1. C (#166), +3.6% uniaxial strain along [0001]: vdW-DF-C09 lowest optical phonon at the zone centre (negative if imaginary) 34.32 cm⁻¹
2. NiMn2Cr (#123), +0.75% uniaxial strain along [100]: r2SCAN (remark: doubtful) lowest optical phonon at the zone centre (negative if imaginary) 175.7 cm⁻¹
3. InMgF6 (#225): r2SCAN+D3(BJ) density of states within about 0.2 eV of the Fermi level 1.309 states/eV per atom
4. Ga2In5P5As2 (#160): HSE06 lowest optical phonon at the zone centre (negative if imaginary) 31.83 cm⁻¹
5. trigonal Se (#152), +3% biaxial strain in the (0001) plane: rev-vdW-DF2 lowest optical phonon at the zone centre (negative if imaginary) 114.8 cm⁻¹, mean lattice thermal conductivity at 300 K 1.954 W/(m K), lattice thermal conductivity across the c axis at 300 K 0.994 W/(m K), lattice thermal conductivity along the c axis at 300 K 3.876 W/(m K), mean lattice thermal conductivity at 300 K with a single isotope of each element 1.991 W/(m K); vs measured: unstrained Se (P3121): thermal conductivity 1.3 W/(m K) (in the basal plane, 300 K); unstrained Se (gray, P3121): thermal conductivity 4.52 W/(m K) (along c, 300 K); unstrained Se (hexagonal, P3121): thermal conductivity 2.04 W/(m K) (298 K)
6. Nb2ZrHfGe2 (#107): PBEsol lowest optical phonon at the zone centre (negative if imaginary) 101.3 cm⁻¹
7. PdAuAgCu (I-4m2): HSE06 density of states within about 0.2 eV of the Fermi level 0.228 states/eV per atom, mean Fermi velocity 11.57 10⁵ m/s
8. Sc2PN (#123): PBEsol (remark: doubtful: the cell and its end members may not have kept one structure) energy of mixing from ScN and ScP in the Fm-3m structure 407.5 meV/atom
9. Zn2PdBaSi (#107): PET-OMat-S (machine-learned potential) (remark: without LO-TO splitting) top optical phonon 245 cm-1
10. SiGe7 (#146): TPSS (remark: doubtful: it includes the strain energy of another functional's geometry) energy of mixing from Si and Ge in the Ia-3 structure 13.50 meV/atom
11. BiCu2In (#59): r2SCAN elastic Debye temperature 218.4 K
12. Sn8RhRu3 (#89): PBEsol bulk modulus 134 GPa
13. Sn3CaSe4 (#65): HSE06 calculated band gap 0.00 eV
14. HfCo2Si2 (#139), -3% biaxial strain in the (100) plane: PBEsol calculated band gap 0.00 eV
15. Li2InAlSeS3 (Cm): PBEsol highest zone-centre vibration of the computed cell 448.5 cm⁻¹, energy of mixing from Li2InAlSe4 and Li2InAlS4 in the I-42m structure 2.474 meV/atom
16. Zr2SSe3 (#1): evGW0@PBEsol calculated band gap 1.22 eV
17. PtNiW2 (#47): optB88-vdW volume 14.6 Å³/atom
18. BiCd2NaKAs (#44): HISS+SOC (remark: doubtful: the gap is so narrow that the bands may be crossed or inverted) calculated band gap 0.03 eV
19. Cd2Mg2S3Se (Pmm2): WC (remark: without LO-TO splitting) top optical phonon 374 cm-1
20. CsRb2I3 (P-3m1): PBEsol volume 50.9 Å³/atom
21. V5Co (P4/mmm): PBEsol density of states within about 0.2 eV of the Fermi level 1.072 states/eV per atom, shear modulus (Hill average) 54.31 GPa, Young's modulus (Hill average) 150.2 GPa, elastic constant C11 302.4 GPa, elastic constant C12 190.7 GPa, elastic constant C13 150.7 GPa
22. TlKO2 (#160): PBEsol (remark: without LO-TO splitting) top optical phonon 418 cm-1
23. TeO3 (#52): PET-OMAD-S (machine-learned potential) volume 13.9 Å³/atom; vs measured: TeO3 (R-3c): volume 11.35 Å³/atom (diffraction)
24. Fe2NiGa (F-43m): LDA (remark: without LO-TO splitting) top optical phonon 274 cm-1